Calculated properties

[optB88-vdW] Ta6C3N (R3, No. 146): density of states within about 0.2 eV of the Fermi level = 0.466 states/eV per atom
[HSE06] ordered Mg0.75Hg0.25O (Cmmm, No. 65): computed smallest direct gap = 2.570 eV
[HSE06] TiAgAl2 (Fm-3m): density of states within about 0.2 eV of the Fermi level = 0.616 states/eV per atom, mean Fermi velocity = 3.926 10⁵ m/s
[PBEsol] CsKBi2O5 (P1, No. 1): shear modulus (Hill average) = 9.15 GPa, Young's modulus (Hill average) = 24.69 GPa, highest zone-centre vibration of the computed cell = 536.6 cm⁻¹, Poisson's ratio (Hill average) = 0.349, longitudinal speed of sound in a polycrystal = 2.682 km/s, transverse speed of sound in a polycrystal = 1.292 km/s
[HSE06] In2Al2AsP3 (P3m1, No. 156): energy of formation = -0.48 eV/atom
[PET-OMat-S (machine-learned potential)] MgScInSi (Pmmm): bulk modulus = 65 GPa
[HSE12s] Ba2IrH5 (I4mm, No. 107): volume = 16.2 Å³/atom
[r2SCAN] LaSc3O6 (R3): density = 4.835 g/cm³, mean distance to the nearest neighbour = 2.097 Å, lattice constant a = 5.540 Å, lattice constant c = 14.33 Å, mean distance from the Sc site to its 6 nearest neighbours = 2.127 Å
[r2SCAN] SiC (Pnnm, No. 58), pressurized to 6 GPa (remark: without LO-TO splitting): top optical phonon = 947 cm-1; vs experiment: SiC (3-layer polytype, F-43m) at ambient pressure: highest zone-centre phonon = 795 cm⁻¹ (Raman)
[PBEsol+U] CdCo3O4 (R3m, No. 160) (remark: not the ground state): density of states within about 0.2 eV of the Fermi level = 0.042 states/eV per atom, spin polarisation near the Fermi level = 83.69 %, largest spin moment on one atom = 2.685 μB
[PET-OMAD-S (machine-learned potential)] BaCa2La (P4/mmm, No. 123): volume = 42.8 Å³/atom
[PET-OMat-S (machine-learned potential)] ScAu4Sn (P6/mmm, No. 191): volume = 20.0 Å³/atom
[N12] SnGeSiO6 (P312, No. 149): mean electronic relative permittivity = 3.993, long-wavelength refractive index (mean over directions) = 1.998, birefringence (extraordinary less ordinary index) = -0.029
[optB88-vdW] Hf3SeS5 (R3, No. 146): energy of formation = -1.80 eV/atom
[HSE06] Ti2GaC (R3m, No. 160): computed band gap = 0.00 eV
[HSE06] InAl3AsSb3 (R3m): volume = 28.9 Å³/atom
[r2SCAN] rock-salt TiN, (111)-plane biaxial strain: +1%: lattice constant a = 4.252 Å, density = 5.348 g/cm³, mean distance to the nearest neighbour = 2.126 Å, shortest distance from N to its first shell of neighbours = 2.126 Å, longest distance from N to its first shell of neighbours = 2.126 Å, strain normal to the (111) plane = -0.643 %; vs experiment: unstrained TiN (cubic, Fm-3m): density = 5.44 g/cm³ (theoretical density); unstrained TiN (fcc, Fm-3m): a = 4.24 Å (bulk)
[BEEF-vdW] Na2AgAsS4 (I-4, No. 82): energy of formation = -0.59 eV/atom
[PBEsol] K2Na2Mg3ZnP4 (Fmm2, No. 42): volume = 22.3 Å³/atom
[LDA] Ga2TeS (P63mc), at 3 GPa: lowest optical phonon at the zone centre (negative if imaginary) = 27.80 cm⁻¹
[HSE06] Fe2CoIr6 (P-31m, No. 162): net moment = 0.98 μB/atom
[PBEsol] GeP2 (Pa-3, No. 205): density of states within about 0.4 eV of the Fermi level = 0.251 states/eV per atom
[r2SCAN] KHBr2 (R-3m, No. 166): static permittivity = 8.1
[r2SCAN] Cs2Rb2CdP2 (R-3m), on the lattice of Cs2K2CdP2: computed band gap = 1.01 eV